Computed values

PET-OMat-S (machine-learned potential) predicts that L10 PtPd (P4/mmm) (biaxial ε∥ = -0.75%, (001) plane) has a volume of 15.3 Å³/atom.
SevenNet-l3i5 (machine-learned potential) predicts that Mg3Zn4O7 (R3m) (R3m order with 14% unlike pairs) has a volume of 12.3 Å³/atom.
LDA predicts that cubic Al3BN4 (P-43m) has a volume of 9.0 Å³/atom.
Measurements on LiIr (P-6m2) find a volume of 13.36 Å³/atom (diffraction). PET-OMAD-S (machine-learned potential) gives LiIr (P-6m2) a volume of 13.1 Å³/atom.
PBE+U predicts that orthorhombic CsCo2NbO6 (Pmn21) has a volume of 18.5 Å³/atom.
PBE gives hexagonal Ni3CuSn2 (P-6m2) a volume of 14.5 Å³/atom.
When unstrained NaVO3 (Cc) is measured, the volume is 13.74 Å³/atom (diffraction). PBE predicts that alpha-NaVO3 (biaxial ε∥ = -2%, (001) plane) has a volume of 14.4 Å³/atom.
PBE predicts that monoclinic BaMn8P4 (C2/m) has a volume of 14.6 Å³/atom.
As measured, unstrained Si3N4 (P63/m) has a volume of 10.39 Å³/atom (200 K, diffraction). PBEsol predicts that willemite-II Si3N4 (+2% [111] uniaxial strain) has a volume of 9.7 Å³/atom.
SevenNet-0+D3(BJ) (machine-learned potential) predicts that Sr2HfTiO6 (Fm-3m) (-1.2% uniaxial strain along [001]) has a volume of 12.9 Å³/atom.
PET-MAD-S 1.6+D3(BJ) (machine-learned potential) predicts that orthorhombic ordered K0.5Li0.5AuS (Amm2) (biaxial ε∥ = +1.6%, (001) plane) has a volume of 24.1 Å³/atom.
PW91 gives hexagonal InScO3 (P63/mmc) a volume of 13.2 Å³/atom.
PBE predicts that Ni3Al4 (C2/m) has a volume of 14.5 Å³/atom.
SevenNet-l3i5 (machine-learned potential) gives Pb2HfSnO6 (P4/mmm) (at 16 GPa) a volume of 13.0 Å³/atom.
r2SCAN+D3(BJ) gives trigonal TaMoS2Te2 (P3m1) a volume of 22.2 Å³/atom.
PBE+rVV10L gives cubic ZrRu3C (Pm-3m) (P = 2 GPa) a volume of 13.5 Å³/atom.
PET-MAD-S 1.6 (machine-learned potential) predicts that rhombohedral AgNiAsCl (R3m) (biaxial ε∥ = +0.75%, (0001) plane) has a volume of 18.3 Å³/atom.
PET-OMat-S (machine-learned potential) gives monoclinic Sc2InN3 (C2/m) (+1.5% [001] uniaxial strain) a volume of 12.1 Å³/atom.
PBE+D3(BJ) gives trigonal VSnSe4 (P-3m1) a volume of 22.4 Å³/atom.
SevenNet-0+D3(BJ) (machine-learned potential) predicts that NaLaSn2O6 (Fm-3m) (at 2.5 GPa) has a volume of 13.1 Å³/atom.
PBE gives LaLuAl2O6 (P4/mmm) (at 4 GPa) a volume of 10.3 Å³/atom.
When LiTiS2 (P-3m1) is measured, the volume is 16.03 Å³/atom (diffraction). PBEsol predicts that O3-LiTiS2 has a volume of 15.3 Å³/atom.
LDA gives ZnCd2Hg3S3Te3 (Cm) a volume of 27.9 Å³/atom.
PBE+U predicts that monoclinic Mg2VGaO5 (Cc) has a volume of 11.1 Å³/atom.